Computed values

| Compound | Symmetry | Functional | Atomic volume [Å^3/atom] | experiment |
|---|---|---|---|---|
| Pt4GeSi3 | Pm, #6 | revPBE | 16.1 | - |
| manganese silicon nitride | Pna2_1, #33 | MACE-MPA-0 (machine-learned potential) | 11.1 | volume 10.83 Å³/atom (diffraction) |